First-principles data

Q: What does r2SCAN give for trigonal CMo2 in P-3m1, trigonal?
A: The volume is 12.5 Å³/atom.

Task: estimate the SevenNet-l3i5+D3(BJ) (machine-learned potential) result for trigonal TiAs2O6Cl2 in P-3, trigonal.
Answer: volume 19.7 Å³/atom

Task: estimate the HSE06 result for rhombohedral SnCdHg3S5 in R3m, rhombohedral.
Answer: volume 27.3 Å³/atom

Q: What does LDA give for tetragonal NiCo2GeSi2 in P4mm, tetragonal?
A: The volume is 10.9 Å³/atom.

Q: What does HSE06 give for orthorhombic CsRb3Pt2H4 in Amm2, orthorhombic?
A: The volume is 24.7 Å³/atom.

Q: What does r2SCAN give for tetragonal MgCdSeS in I4_1md, tetragonal?
A: The volume is 20.5 Å³/atom.

Task: estimate the r2SCAN result for NbGa in P21/m.
Answer: volume 16.5 Å³/atom

Task: estimate the HSE06 result for B1 zirconium carbide (+1.5% isotropic strain within the (110) plane).
Answer: volume 13.2 Å³/atom
As measured, unstrained ZrC (Fm-3m) has a volume of 12.98 Å³/atom (298 K, diffraction).

Task: estimate the LDA result for orthorhombic ZrNi5 in Cmmm, orthorhombic.
Answer: volume 11.5 Å³/atom

Task: estimate the r2SCAN result for rhombohedral In6AlAs6P in R3m, rhombohedral.
Answer: volume 27.2 Å³/atom

Q: What does WC give for zincblende cadmium selenide?
A: The volume is 28.1 Å³/atom.
In the lab, CdSe (P63mc) shows a volume of 28.05 Å³/atom (diffraction).

Q: What does HSE06 give for ZrS in P4/nmm?
A: The volume is 17.7 Å³/atom.
Experimentally, ZrS (P4/nmm) has a volume of 19.88 Å³/atom (diffraction).

Task: estimate the revTPSS result for TlAlS2 in I-4m2.
Answer: volume 22.9 Å³/atom

Q: What does optPBE-vdW give for orthorhombic Ag4Al in Immm, orthorhombic?
A: The volume is 17.5 Å³/atom.

Task: estimate the r2SCAN+D3(BJ) result for β-GaSe in P63/mmc.
Answer: volume 24.6 Å³/atom
In experiments on GaSe (P63/mmc), the volume is 24.13 Å³/atom (diffraction).

Q: What does HSE12s give for triclinic Mn3HgTe4 in P1, triclinic (+3% strain applied along the [010] axis)?
A: The volume is 34.1 Å³/atom.